With optB88-vdW, we obtain for a neutral tungsten-on-selenium antisite defect (next to 2 Mo and 1 V) in orthorhombic WMo₂VSe₈ (Pmm2) (24-atom simulation cell) a density of states within about 0.4 eV of the Fermi level of 0.102 states/eV per atom.
Calculations on Ag substituting for Pd (site 2 of 3) in Ba2Pd4As3Bi (C222) (1 in 12) with r2SCAN+SOC (remark: doubtful: it includes the strain energy of another functional's geometry) yield a substitution energy of 0.53 eV.
Calculations on a (100)-oriented orthorhombic Ag₂TeS surface (Cmc2₁) (8.9 Å thin film) with HSE12s (remark: doubtful: this k-mesh is coarse for a metal) yield an electron affinity of 3.85 eV.
With PBEsol, we obtain for a neutral indium vacancy (site 5 of 5) in orthorhombic In₅GaP₅Sb (Pmm2) (vs. pure elements, 24 atoms/cell) (remark: doubtful) a formation energy of 4.02 eV.
With r2SCAN+SOC, we obtain for a tin substitutional on antimony in trigonal PdPtSb₂ (P3̄m1) (on 1 of 18 sublattice sites) (remark: doubtful: it includes the strain energy of another functional's geometry) a substitution energy of -0.21 eV.
Calculations on a (100)-cut slab of CaCo₄As₂ (around 14 Å in thickness, indices relative to the ordered structure's axes, outermost As exchanged for Sb) with HSE06 yield a calculated band gap of 0.00 eV.
Calculations on tetragonal HfPd₅Al (P4/mmm) with PBEsol yield a formation energy of -0.80 eV per atom.
With mBEEF, we obtain for a sheet of NbWSnS6 a work function of 6.09 eV.
Calculations on the (100) surface of Mg2ZnO3 (Cmc21) (9.8 Å film) with HSE06 yield an electron affinity of 2.37 eV.
With r2SCAN, we obtain for a (010)-oriented monoclinic Rh₅Cu surface (C2/m) (7.5 Å thin film) a mean distance to the nearest neighbour of 2.598 Å, a distance between the film's outermost nuclei of 5.565 Å and a shortest distance between two atoms of 2.589 Å.
With rev-vdW-DF2, we obtain for a (100)-cut slab of MgScHf (around 8 Å in thickness) a work function of 3.48 eV.
Calculations on monoclinic LiVF₆ (C2/m) with HISS yield a calculated smallest direct gap of 5.828 eV.
With HISS, we obtain for the (11-20) surface of Rb2YScS4 (P-3m1) (7.8 Å film) an electron affinity of 1.55 eV.
Calculations on a niobium substitutional on tantalum in a sheet of TaTe₂ (on 1 of 12 sublattice sites) with HSE06 (remark: doubtful: the cells may differ in a second way, such as a distortion that only some of them made, so their differences needn't come from the stated change) yield a calculated widest gap near the Fermi level of 0.312 eV and a calculated gap between filled and empty levels of 0.312 eV.
With r2SCAN, we obtain for a (010)-oriented monoclinic CoCu₂Al surface (C2/m) (6.7 Å thin film) a mean distance to the nearest neighbour of 2.431 Å, a distance between the film's outermost nuclei of 5.544 Å and a shortest distance between two atoms of 2.390 Å.
Calculations on Nb5W2Mo5 (C2/m) with rev-vdW-DF2 yield a density of states within about 0.4 eV of the Fermi level of 0.608 states/eV per atom.
Calculations on monoclinic In₃Ga₃N₂As₄ (Cm) with optB86b-vdW yield a calculated gap between filled and empty levels of 0.000 eV.
Calculations on triclinic TiNbTa₈Mo₂ (P1̄) with WC yield a density of states within about 0.4 eV of the Fermi level of 1.126 states/eV per atom.
With HISS, we obtain for monoclinic MnPt₂Pd₆ (C2/m) (remark: not the ground state) a density of states within about 0.4 eV of the Fermi level of 0.410 states/eV per atom, a spin polarisation near the Fermi level of -52.55 % and a largest spin moment on one atom of 4.460 μB.
Calculations on a (101)-oriented tetragonal Zr₅Ru₄Cu surface (P4/mmm) (12.6 Å thin film) with r2SCAN+SOC yield a density of states within about 0.2 eV of the Fermi level of 0.615 states/eV per atom.
With r2SCAN, we obtain for Ta2SnO6 (C2/m) a volume of 14.5 Å³ per atom. When Ta2SnO6 (Cc) is measured, the volume is 12.85 Å³/atom (diffraction).
With r2SCAN, we obtain for an antimony substitutional on bismuth in cubic BaBi₃ (Pm3̄m) (on 1 of 24 sublattice sites) (remark: doubtful) a density of states within about 0.4 eV of the Fermi level of 0.541 states/eV per atom.
With r2SCAN, we obtain for the (100) surface of YIr4Ge6 (I-42m) (9.9 Å film) a surface energy of 1.87 J/m².
Calculations on a (101̄1)-oriented rhombohedral Zr₃O₂ surface (R3̄c) (9.2 Å thin film) with r2SCAN yield a mean distance to the nearest neighbour of 2.189 Å, a distance between the film's outermost nuclei of 8.124 Å and a shortest distance between two atoms of 2.091 Å.
With HSE06, we obtain for a neutral vanadium vacancy in monoclinic SrAgVTe₃ (P2₁/m) (vs. pure elements, 24 atoms/cell) (remark: doubtful: it includes the strain energy of another functional's geometry) a formation energy of 3.52 eV.
With r2SCAN+D3(BJ), we obtain for the (10-11) surface of PtCu6 (R-3m) (3.5 Å film) a work function of 4.50 eV.
Calculations on a copper substitutional on zinc in tetragonal AgZn₂InS₄ (I4̄2m) (on 1 of 10 sublattice sites) with DD-r2SCANH yield a calculated widest gap near the Fermi level of 1.341 eV, a calculated gap between filled and empty levels of 0.965 eV, a net spin moment of the cell of 1 μB and a largest spin moment on one atom of 0.501 μB. Experiment gives undoped Ag0.5In0.5ZnS2 (alloy) an optical gap of 1.95 eV (solid solution of ZnS and AgInS2).
Calculations on a (001)-oriented orthorhombic Ir₆CoGa₅ surface (Immm) (6.4 Å thin film) with HSE06 (remark: doubtful) yield a density of states within about 0.2 eV of the Fermi level of 0.403 states/eV per atom and a largest spin moment on one atom of 2.175 μB.
With r2SCAN, we obtain for a (100)-oriented tetragonal Ga₃NP₂ surface (I4̄m2) (5.5 Å thin film) a share of 589 nm light that the free film absorbs of 2.506 % and a share of 193 nm light that the free film absorbs of 15.28 %.
Calculations on monoclinic CuAgNb₂O₆ (P2₁) with SevenNet-0 (machine-learned potential) yield a highest zone-centre vibration of the computed cell of 840.9 cm⁻¹ and an energy of mixing from CuNbO3 and AgNbO3 in the P21/c structure of 21.86 meV/atom.
Calculations on a neutral copper vacancy in tetragonal MgCu₂GeSe₄ (I4̄2m) (vs. pure elements, 32 atoms/cell) with MACE-MPA-0 (machine-learned potential) yield a formation energy of 0.34 eV.
Calculations on a neutral platinum vacancy in rhombohedral PtNiPb₂O₆ (R3) (40-atom simulation cell) with PBEsol+DMFT (remark: not the ground state) yield a largest lasting moment of a d shell in the paramagnet of 1.879 μB and a largest instantaneous moment of a d shell of 1.921 μB.